Computed values

Be2C2Si (P42/nmc, #137) was studied in DFT-HSE06, where its computed direct band gap equals 1.91 eV.
Within DFT-r2SCAN, FHfN2Y (P-3m1, #164) is found to have a computed direct band gap of 2.82 eV.
w-BN was studied in DFT-HSE06, where its computed direct band gap equals 9.96 eV. Measurements on BN (hexagonal (h-BN), P63/mmc) find a smallest direct gap of 6.4 eV (film, 300 K, photocurrent spectroscopy).
Within DFT-HSE06, orthorhombic GaLaO3 is found to have a computed direct band gap of 5.51 eV and a computed electronic band gap E_g with SOC included of 5.42 eV. In experiments on GaLaO3 (Pnma), the band gap is 4.4 eV (orthorhombic perovskite).
Mg3Zn2In5N5S5 (Pmc21) was studied in DFT-HSE06, where its computed direct band gap equals 1.52 eV and its computed electronic band gap E_g with SOC included equals 1.52 eV.
CsN15Sc4Zr8 (C2/m, #12) was studied in DFT-r2SCAN, where its computed direct band gap equals 2.25 eV.
O8PbSn3 (P2/m, #10) was studied in DFT-HSE06, where its computed direct band gap equals 1.89 eV.
Within DFT-HSE06, C5GeSi4 (Cmc21, #36) is found to have a computed direct band gap of 3.37 eV and a computed electronic band gap E_g with SOC included of 3.21 eV.